Computed values

W2MoTe6 [P-6m2], Nb substituting for Mo, 1 in 4 by DFT (r2SCAN) (remark: doubtful: it includes the strain energy of another functional's geometry) => substitution energy -0.55 eV
tetragonal BaFeRhAs2 [I-4m2, tetragonal] by DFT (r2SCAN) => lattice constant a 4.007 Å, lattice constant c 12.82 Å, density 7.197 g/cm³, mean distance to the nearest neighbour 2.586 Å, shortest distance between two atoms 2.375 Å
La2W3O12 [C2/c] by DFT (r2SCAN) => lattice constant a 7.902 Å, lattice constant b 11.84 Å, lattice constant c 11.71 Å, β of the conventional cell 109.4 °; vs measured: a = 7.871, b = 11.828, c = 11.643 Å (powder XRD, on the paper's own axes)
2H-molybdenum diselenide [P6_3/mmc, hexagonal], Sn_Mo, on 1 of 8 sublattice sites by HSE06+D3(BJ) => net spin moment of the cell 2 μB, largest spin moment on one atom 0.407 μB
B2 PdCu by hybrid DFT (HSE06) => computed band gap 0.00 eV; vs measured: band gap = 0 eV (metallic, no gap)
orthorhombic V11Ir (001) [Immm, orthorhombic], 18.7 Å thin film by SevenNet-0 (machine-learned potential) => surface energy 2.55 J/m²
SrAuBi2, slab cut parallel to the (100) plane, thickness ≈ 7 Å, indices referred to the ordered cell by hybrid DFT (HSE06) => work function 3.42 eV
chalcopyrite copper gallium diselenide (110), 4.0 Å thin film by DFT (PBEsol) => surface energy 0.37 J/m²
trigonal W2Mo2S3Te5 [P3m1, trigonal], Nb_W (next to 6 Te), x_Nb = 25% by SCAN (remark: doubtful: the moment doesn't fit the electron count, so bands are partly filled on this k-mesh) => net spin moment of the cell 0.732 μB, largest spin moment on one atom 0.433 μB
tetragonal ScHfRhZn (110) [P4mm, tetragonal], 4.6 Å thin film by r2SCAN+SOC => density of states within about 0.2 eV of the Fermi level 0.937 states/eV per atom
tetragonal ZrGa2Al [I-4m2, tetragonal], neutral v_Zr, 36-atom simulation cell by DFT (r2SCAN) => mean outward shift of the defect site's first shell of neighbours -0.075 Å, largest shift of a host atom 0.266 Å
orthorhombic SnSi3C2Ge2 [Fmm2, orthorhombic] by r2SCAN+SOC => density of states within about 0.4 eV of the Fermi level 0.237 states/eV per atom
ZrTi2VN4 [R-3m] by DFT (r2SCAN) => density of states within about 0.2 eV of the Fermi level 0.468 states/eV per atom
orthorhombic LaNi2In [Pmma, orthorhombic], Pb_In, on 1 of 8 sublattice sites by AM05 (remark: doubtful: it includes the strain energy of another functional's geometry) => substitution energy 0.23 eV
Y4Pd3Cu [Pmm2] by hybrid DFT (HSE06) => density of states within about 0.4 eV of the Fermi level 0.555 states/eV per atom
tetragonal Ba2Ag (110) [I4/mmm, tetragonal], 11.5 Å thin film by DFT (r2SCAN) => work function 2.32 eV
orthorhombic BaCu3InS4 [Ama2, orthorhombic], Ga_In, on 1 of 4 sublattice sites by PET-OMAD-S (machine-learned potential) => substitution energy -0.41 eV
tetragonal KBe4As3 [P4/mmm, tetragonal] by hybrid DFT (HSE06) => computed widest gap near the Fermi level 1.046 eV, computed gap between filled and empty levels 1.046 eV
Mn2CoSb [F-43m], (110) surface, 4.2 Å film by DFT (r2SCAN) => computed band gap 0.00 eV
MgCdZnTe3 [Imm2], (010) surface, 6.7 Å film by hybrid DFT (HSE06) => ionization energy 5.83 eV
Ir2NiCu2Al5 [Amm2], (010) surface, 8.3 Å film by DFT (PBEsol) => density of states within about 0.2 eV of the Fermi level 0.340 states/eV per atom
monoclinic Sc6Sb3AsSe2 (010) [C2/m, monoclinic], 11.8 Å thin film by DFT (r2SCAN) => mean distance to the nearest neighbour 2.737 Å, distance between the film's outermost nuclei 10.60 Å, shortest distance between two atoms 2.614 Å
tetragonal KAlSiO4 [I-4, tetragonal], neutral v_Al, 28-atom simulation cell by DFT (r2SCAN) => net spin moment of the cell 3.001 μB, largest spin moment on one atom 0.518 μB
orthorhombic Na2MnBr2Cl2 [Pmm2, orthorhombic] by HLE16 => magnetic moment 0.71 μB per atom
tetragonal Nb8Au (110) [I4/mmm, tetragonal], 6.8 Å thin film by r2SCAN+SOC => work function 4.52 eV
SnSi7C8 [C2], neutral Si vacancy (site 4 of 4), 48-atom cell by DFT (r2SCAN) => computed widest gap near the Fermi level 0.506 eV, computed gap between filled and empty levels 0.096 eV
tetragonal Ti3Mo2Co [P4/mmm, tetragonal] by MACE-MPA-0 (machine-learned potential) => elastic constant C44 22.46 GPa, Poisson's ratio (Hill average) 0.407, longitudinal speed of sound in a polycrystal 5.075 km/s, transverse speed of sound in a polycrystal 2.007 km/s, elastic Debye temperature 274.6 K
monoclinic Fe3Pt2Ni5 [P2/m, monoclinic] by DFT (PBEsol) => mean distance from Pt to its 12 nearest neighbours 2.593 Å
ZrAuGa [P63mc], (11-20) surface, 8.7 Å film by r2SCAN+SOC => work function 4.56 eV
Rh3CoAl4 [P4/mmm] by DFT (PBEsol) => magnetic moment 0.03 μB per atom
monoclinic Ga4AlP3As2 [Cm, monoclinic] by hybrid DFT (HSE06) => computed widest gap near the Fermi level 2.118 eV, computed gap between filled and empty levels 2.118 eV
HgZnS2 [Pmc21] by HSEsol => computed smallest direct gap 1.498 eV, hole mass (harmonic mean over directions) 0.350 m_e